In2 S1 Se2 in R-3m was studied in RPA@r2SCAN, where its formation energy from the elements equals -0.66 eV per atom. Within rev-vdW-DF2, stannic oxide in Pbca ((001) biaxial strain, ε = +1%) is found to have a calculated band gap E_g of 0.79 eV. In experiments on unstrained SnO2 (P42/mnm), the band gap is 3.6 eV (300 K, optical). Al2 Ca1 Se4 in I422 was studied in HLE17, where its effective mass of electrons equals 0.51 m₀. YTiRh2 in P4/mmm was studied in r²SCAN, where its mean atomic volume equals 17.2 Å³ per atom.